## hexagonal lithium orthothiophosphate (P6_3mc, No. 186)
r2SCAN results
shear modulus G: 13 GPa
Young's modulus: 35 GPa
measured: Li3PS4 (amorphous): Young's modulus 17 GPa (75Li2S-25P2S5 glass, approximate, compression stress-strain curve)

## tetragonal Na3Li4Ca4Bi5 (I-4, No. 82), temperature: 300, doping: 20
r2SCAN results
n-type Fermi surface complexity factor Nv*K* at 10²⁰ cm⁻³ and 300 K: 3.2
peak σS² along the most favorable axis relative to σS² along the least favorable axis at equal n-type doping (300 K): 1.1
Nv*K* for holes (p = 10²⁰ cm⁻³, T = 300 K): 2.3
thermoelectric power factor (PF) anisotropy ratio, best/worst axis, with hole doping optimised for the best axis (T = 300 K): 1.2

## monoclinic K3Rh5Te10 (Cm, No. 8)
r2SCAN results
calculated band-gap energy: 0.00 eV

## triclinic Hf3ZrO8 (P1, No. 1)
HSE06 results
formation energy: -3.60 eV atom⁻¹

## orthorhombic PbSbO2Cl (Cmcm, No. 63)
HSE06+D3 results
net magnetization: 0.00 μ_B/atom

## trigonal TlScS2 (P-3m1, No. 164)
r2SCAN results
formation energy: -1.56 eV atom⁻¹

## Cs2LaLuO4 (C2/m)
HSE06 results
calculated minimum direct band gap: 3.90 eV

## CoS (F-43m)
r2SCAN results
atomic volume: 17.7 Å³ per atom
measured: CoS (P63/mmc): volume 12.66 Å³/atom (diffraction)

## orthorhombic YbTaO3 (Pnma, No. 62)
r2SCAN results
formation energy: -3.04 eV atom⁻¹

## liberite (lithium beryllium silicate)
DD-r²SCANH results
calculated band-gap energy: 10.40 eV

## Tl2AgAuCl4 (P42/mcm)
r²SCAN+rVV10 results
bulk modulus K: 28 GPa

## monoclinic Tl3MoCl5 (P2_1/m, No. 11)
r²SCAN+U+rVV10 results
net magnetization: 0.00 μ_B/atom

## monoclinic Sc2Al7 (C2/m, No. 12)
PBE results
shear modulus G: 46 GPa
Young's modulus: 115 GPa

## zinc-blende BP (F-43m)
HSE06 results
formation energy: -0.49 eV atom⁻¹
measured: formation enthalpy -115 kJ/mol (give or take 0.024, from β-rhombohedral boron and white phosphorus, at 298 K, by fluorine combustion calorimetry)

## tetragonal AcMnAs2 (P4/nmm, No. 129)
r2SCAN results
atomic volume: 23.9 Å³ per atom

## hexagonal NaTlS2 (P6_3/mmc, No. 194), element: Na
r²SCAN, harmonic results
lowest optical phonon frequency ω_opt(Γ) in r2SCAN (< 0 if imaginary): 24 cm⁻¹
r2SCAN maximum zone-center phonon frequency without the nonanalytic correction: 273 cm⁻¹
r2SCAN frequency of the softest cell-doubling mode (imaginary shown as negative): 16 cm⁻¹
frequency of the leading phonon instability in r²SCAN (negative, 0 if no mode is unstable): 0 cm⁻¹
ω_max (r2SCAN): 273 cm⁻¹
first moment of the normalized r2SCAN phonon density of states: 146 cm⁻¹

## tetragonal Na2BeSiO4 (I-4, No. 82)
r2SCAN results
formation energy: -2.67 eV atom⁻¹

## BeB2O4 (Cc)
HSE06 results
static dielectric constant κ: 6.4

## antifluorite potassium telluride
PBE results
net magnetization: 0.00 μ_B/atom

## tetragonal strontium hafnate
G0W0 from r²SCAN (with r²SCAN's spin-orbit coupling added) results
calculated spin-orbit-corrected G0W0 minimum direct gap: 6.31 eV
lowest direct bandgap relative to the fundamental bandgap (one-shot GW with spin-orbit interaction): 0.02 eV

## monoclinic KSc(SO4)2 (C2, No. 5)
PBE0 results
formation energy: -2.07 eV atom⁻¹

## monoclinic CoWO2F4 (Cm, No. 8)
PBE results
maximum local magnetic moment: 2.48 Bohr magnetons
saturation magnetisation μ_0M_s: 0.00 T
ferromagnetic stabilization energy relative to the lowest competing magnetic order: -26 meV per magnetic atom

## trigonal Cs2CaYBr6 (P-3m1, No. 164)
r²SCAN+rVV10 results
net magnetization: 0.00 μ_B/atom

## orthorhombic TlFeS2 (Ima2, No. 46)
HSE06 results
calculated band-gap energy: 2.18 eV

## rhombohedral silver bismuth telluride (R-3m, No. 166)
TASK results
calculated band-gap energy: 0.34 eV
measured: AgBiTe2 (rocksalt (B1), Fm-3m): band gap 0.3 eV

## Cs2Hg3I8 (Cm)
r²SCAN+rVV10 results
atomic volume: 44.6 Å³ per atom
measured: volume 45.23 Å³/atom (294 K, diffraction)

## tetragonal BeV2O6 (I4/mmm, No. 139)
r2SCAN results
formation energy: -2.59 eV atom⁻¹

## hexagonal Ba2Ag2BiSb (P-6m2, No. 187)
PBE results
formation energy: -0.74 eV atom⁻¹

## orthorhombic sodium iron trifluoride (Cmcm, No. 63)
r²SCAN+U results
atomic volume: 11.7 Å³ per atom
measured: volume 11.95 Å³/atom (300 K, diffraction)

## monoclinic LiMoNS (Cm, No. 8)
r²SCAN+rVV10 results
atomic volume: 11.8 Å³ per atom

## monoclinic lithium cobalt arsenate (C2, No. 5)
r²SCAN+U results
formation energy: -1.69 eV atom⁻¹

## tetragonal Mn4Pt5Ga2 (P4mm, No. 99)
r2SCAN results
maximum local magnetic moment: 4.08 Bohr magnetons
saturation magnetisation μ_0M_s: 0.00 T
magnitude of the spin polarization at the Fermi level: 0.0 %
ferromagnetic stabilization energy relative to the lowest competing magnetic order: -99 meV per magnetic atom